TaPt6Sn (P4/mmm) / AM05 (remark: doubtful: it includes the strain energy of another functional's geometry) / formation energy per atom: -0.54 eV per atom
Mg3Y2Co2 intermetallic (Cmmm, no. 65) / r²SCAN / density of electronic states g(E) within roughly 0.2 eV on either side of the Fermi level: 0.662 states/eV per atom
2H beta-CuCNS, +1.12% shear strain between [0001] and [11-20] / HSE / average nearest-neighbour interatomic distance: 1.476 Å / distance from sulfur to the closest atom in its first coordination shell: 1.656 Å / maximum distance from S to its first-shell neighbors: 1.656 Å
ordered MgIn0.75Ga0.25 (P4/mmm, no. 123) / MS1 / density of electronic states g(E) within roughly 0.2 eV on either side of the Fermi level: 0.352 states/eV per atom
Nb2TaMo6 intermetallic (C2/m, no. 12) / PET-OMat-S (machine-learned potential) / cell volume per atom: 16.5 Å³/atom
IrCoCu2Al6 intermetallic (P3m1, no. 156) / r²SCAN / density of electronic states g(E) within roughly 0.2 eV on either side of the Fermi level: 0.232 states/eV per atom
Zr27O49 (zirconium oxide) (P3m1, no. 156), +1.6% biaxial strain in the (11-20) plane / optPBE-vdW (remark: doubtful: the gap is so narrow that the bands may be crossed or inverted) / computed direct gap Eg,dir: 0.386 eV
Cu3VSe2Te2 (R3m, no. 160) / HSE / formation energy per atom: -0.49 eV per atom
C8H10 (P2_1/c, no. 14), at 3 GPa / HSE06+D3 / cell volume per atom: 7.3 Å³/atom; vs lab value: C8H10 (P21/c) at ambient pressure: volume 9.18 Å³/atom (160 K, diffraction)
WAs2 (tungsten arsenide) (C2/m, no. 12), +2.4% biaxial strain in the (001) plane, other dimensions held / DFT-LDA / density of electronic states g(E) within roughly 0.2 eV on either side of the Fermi level: 0.459 states/eV per atom
Au3NbS3Se (R3m, no. 160) / PET-OMat-S (machine-learned potential) / arithmetic mean of the Voigt and Reuss shear moduli: 15.85 GPa / Young's modulus E in the Hill approximation: 41.19 GPa / c11: 53.48 GPa / c12: 22.18 GPa / c13: 25.95 GPa / c33: 52.09 GPa
Sr2IrGa2 intermetallic (C2/m, no. 12) / r²SCAN / cell length a: 11.71 Å / unit cell dimension b: 4.378 Å / cell parameter along the c axis: 11.24 Å / mass per unit volume: 6.568 g/cm³ / average nearest-neighbour interatomic distance: 2.803 Å / conventional-cell β: 117.3 degrees
VSn2PtS8 (vanadium tin platinum sulfide) (P2/m, no. 10), -3.6% uniaxial strain along [100], other dimensions held / vdW-DF-cx / density of electronic states g(E) within roughly 0.4 eV on either side of the Fermi level: 0.303 states/eV per atom / degree of spin polarisation around EF: 57.09 % / largest local spin magnetic moment μ_spin: 1.167 Bohr magnetons
CoAg (R-3m), at 4 GPa / GGA-PBEsol / computed band gap: 0.00 eV
ordered InGa0.5Al0.5O3 (Cm, no. 8), +1% biaxial strain in the (010) plane, other dimensions held / GGA-PBEsol / strain energy per atom: 2.055 meV atom⁻¹ / half-trace of the in-plane stress tensor (compression negative): 3.211 GPa
Ta6O (tantalum oxide) (C2/m, no. 12) / GGA-PBEsol / cell volume per atom: 16.1 Å³/atom
FeRh2In intermetallic (P4/mmm, no. 123), P4/mmm order with 67% unlike pairs / GGA-PBEsol / relative energy vs. Fm-3m ordering: 37.48 meV atom⁻¹
In4Ga2P5As (P3m1) / SevenNet-0+D3(BJ) (machine-learned potential) / cell volume per atom: 24.1 Å³/atom
AgAuCu3In intermetallic (P-3m1, no. 164), P-3m1 order with 0% unlike pairs / HISS (remark: doubtful: it includes the strain energy of another functional's geometry) / relative energy vs. P3m1 ordering: 26.44 meV atom⁻¹
ordered Cs0.5Rb0.5Li2As (Pmm2, no. 25) / GGA-PBEsol / compression modulus: 20 GPa
Co7Al (Fm-3m), +1.6% biaxial strain in the (001) plane, other dimensions held / r²SCAN / density of electronic states g(E) within roughly 0.2 eV on either side of the Fermi level: 0.689 states/eV per atom / degree of spin polarisation around EF: -63.12 % / largest local spin magnetic moment μ_spin: 1.895 Bohr magnetons / half-trace of the in-plane stress tensor (compression negative): 5.843 GPa
Pb2VO4 (I4/mmm) / r²SCAN / formation energy per atom: -1.78 eV per atom
Ti3O (titanium oxide) (R32, no. 155), on the lattice of Zr3O / GGA-PBEsol / density of electronic states g(E) within roughly 0.4 eV on either side of the Fermi level: 1.052 states/eV per atom
Zr2N2Te (P6_3/mmc, no. 194) / BLYP / density of electronic states g(E) within roughly 0.2 eV on either side of the Fermi level: 0.117 states/eV per atom